DFT results

[optB88-vdW+SOC] Co₂PtPdNi₄ [Pmm2]: density of states within about 0.2 eV of the Fermi energy = 1.509 states/eV per atom, max. atomic spin moment ms = 1.759 Bohr magnetons, maximum absolute local orbital moment = 0.105 Bohr magnetons
[N12] Ag₅Pd₃ [P2/m], with the lattice vectors of Ag₅Cu₃: density of states within about 0.2 eV of the Fermi energy = 0.353 states/eV per atom
[TM] Ti₄TaC₅ [I4/m], under 5 GPa: density of states within about 0.2 eV of the Fermi energy = 0.212 states/eV per atom
[TPSS] Co2NiAl3 [P3m1]: density of states within about 0.2 eV of the Fermi energy = 0.783 states/eV per atom, near-EF spin polarization = -38.99 %, max. atomic spin moment ms = 1.905 Bohr magnetons
[mBEEF] LiCoN [Pmn2₁], biaxially strained by +4.5% in the (010) plane: density of states within about 0.2 eV of the Fermi energy = 0.535 states/eV per atom, E(ε) − E(0) = 27.10 meV per atom, average in-plane normal stress (+ tensile, − compressive) = 9.285 GPa
[LAK] alpha-Ti [P63/mmc]: density of states within about 0.2 eV of the Fermi energy = 0.816 states/eV per atom, average Fermi velocity = 3.272 10⁵ m/s
[HISS+SOC] AsTe [Fm-3m], +1% uniaxial strain along [001]: density of states within about 0.2 eV of the Fermi energy = 0.449 states/eV per atom, average Fermi velocity = 16.30 10⁵ m/s, E(ε) − E(0) = 1.067 meV per atom, uniaxial stress (tension positive) = 1.509 GPa
[DFT (LDA)] Co₃NiCu₂ [P4mm], biaxially strained by -0.5% in the (001) plane: density of states within about 0.2 eV of the Fermi energy = 1.013 states/eV per atom, near-EF spin polarization = -61.96 %, max. atomic spin moment ms = 1.534 Bohr magnetons
[HSEsol] FeNi₃ [I4/mmm]: density of states within about 0.2 eV of the Fermi energy = 0.314 states/eV per atom, near-EF spin polarization = -35.21 %, max. atomic spin moment ms = 3.393 Bohr magnetons [measured: FeNi3 (Cu3Au type (L1_2), Pm-3m): ordered moment = 2.97 μB (for Fe, 298 K, neutron diffraction and magnetization)]
[MS2] A15 Nb₃Ge, biaxially strained by -1.5% in the (111) plane (remark: doubtful: the cells may differ in a second way, such as a distortion that only some of them made, so their differences needn't come from the stated change): density of states within about 0.2 eV of the Fermi energy = 1.258 states/eV per atom
[DFT (r2SCAN)] Ag9Cu [C2/m], -1% uniaxial strain along [001]: density of states within about 0.2 eV of the Fermi energy = 0.246 states/eV per atom, E(ε) − E(0) = 0.469 meV per atom, uniaxial stress (tension positive) = -0.929 GPa
[hybrid DFT (HSE06)] BaSr₂Ca₃ [P4/mmm]: density of states within about 0.2 eV of the Fermi energy = 1.165 states/eV per atom
[r²SCAN+rVV10] HfZr2Se3Te3 [P3m1]: density of states within about 0.2 eV of the Fermi energy = 0.179 states/eV per atom
[WC] SrMg₂Au₂Al₂ [R3̄m]: density of states within about 0.2 eV of the Fermi energy = 0.525 states/eV per atom
[AM05] InSe [I4/mmm], biaxially strained by -3% in the (110) plane: density of states within about 0.2 eV of the Fermi energy = 0.116 states/eV per atom
[DFT (PBEsol)] IrCu₃Al₃ [R3m]: density of states within about 0.2 eV of the Fermi energy = 0.359 states/eV per atom
[DFT (r2SCAN)] CoAgAl₂ [Fm3̄m], under 5 GPa: density of states within about 0.2 eV of the Fermi energy = 0.544 states/eV per atom, average Fermi velocity = 5.450 10⁵ m/s
[v2-sregTM] Ba₂Mg₄GaSn₃ [P4̄m2], under uniaxial strain of +1.5% in the [001] direction, other dimensions fixed: density of states within about 0.2 eV of the Fermi energy = 0.375 states/eV per atom
[DFT (PBEsol)] NiPt [Amm2], under uniaxial strain of +1% in the [001] direction, other dimensions fixed: density of states within about 0.2 eV of the Fermi energy = 1.687 states/eV per atom, near-EF spin polarization = -65.42 %, max. atomic spin moment ms = 0.795 Bohr magnetons, E(ε) − E(0) = 1.468 meV per atom, uniaxial stress (tension positive) = 3.585 GPa [measured: unstrained Ni0.5Pt0.5 (alloy, Fm-3m): ordered moment = 0.28 μB (for Ni, magnetic diffuse neutron scattering)]
[HSE03] Mg₄Pt₂Ag [R3̄m]: density of states within about 0.2 eV of the Fermi energy = 0.297 states/eV per atom
[hybrid DFT (HSE06)] YScTi₂V₂Ir₄ [C222], biaxially strained by -3% in the (001) plane: density of states within about 0.2 eV of the Fermi energy = 0.427 states/eV per atom, E(ε) − E(0) = 27.22 meV per atom, average in-plane normal stress (+ tensile, − compressive) = -8.374 GPa
[DFT (LDA)] HfPd₂In [P4/mmm]: density of states within about 0.2 eV of the Fermi energy = 0.505 states/eV per atom, average Fermi velocity = 4.068 10⁵ m/s
[HLE17] Rh5Sn3 [Cmmm], -1.2% biaxial strain in the (001) plane: density of states within about 0.2 eV of the Fermi energy = 0.682 states/eV per atom
[HSEsol] Rh₇Ag [Fm3̄m]: density of states within about 0.2 eV of the Fermi energy = 0.873 states/eV per atom